Computed values

[PET-OMat-S (machine-learned potential)] Sn₃Si₅ (Cm), -2.4% [100] uniaxial strain: volume = 25.2 Å³/atom
[GFN1-xTB (tight binding)] NbW₃S₈ (Imm2): volume = 16.9 Å³/atom
[DFT (PBE)] Na₃Li₃P₂ (P3m1): volume = 19.5 Å³/atom
[rigid-ion Morse (force field)] Ba₂ZrSnO₆ (Fm-3m): volume = 14.4 Å³/atom
[DFT (PBE)] Er₂GeFe₂S₇ (P-42₁m): volume = 21.7 Å³/atom
[PET-MAD-S 1.6 (machine-learned potential)] Ba₂Au₂CS (P-6m2): volume = 23.8 Å³/atom
[PET-OMAD-S (machine-learned potential)] HfSi5C6 (P3m1): volume = 11.2 Å³/atom
[DFT (PBE)] Ga5P2As2Sb (R3m): volume = 23.7 Å³/atom
[PET-OMAD-S+D3(BJ) (machine-learned potential)] Ca₃Zn₆As₃BiP₂ (P31m), -0.8% [11-20] uniaxial strain: volume = 19.7 Å³/atom
[DFT (PBEsol)] Pb₂HfTiO₆ (Pmm2): volume = 13.4 Å³/atom
[GFN1-xTB (tight binding)] WMoS₃Se (P3m1), (0001) in-plane biaxial strain of -2.25% (remark: doubtful: it relaxed to a cell whose proportions differ from the given one's by over 8%): volume = 17.0 Å³/atom
[MACE-MPA-0 (machine-learned potential)] CaSrNb₂O₆ (P4/mmm): volume = 13.4 Å³/atom
[DFT (r2SCAN)] Ti₃O₅ (C2/m), (100) in-plane biaxial strain of +0.5%: volume = 10.9 Å³/atom; vs observed: unstrained Ti3O5 (C2/m): volume 10.93 Å³/atom (diffraction)
[SevenNet-0+D3(BJ) (machine-learned potential)] Na₂TaNbO₆ (R3), (0001) in-plane biaxial strain of -1.5%: volume = 11.9 Å³/atom
[PBE+rVV10L] SbSe (P63/mmc): volume = 25.5 Å³/atom
[DFT (PBE)] DyNiSi (Pnma): volume = 17.0 Å³/atom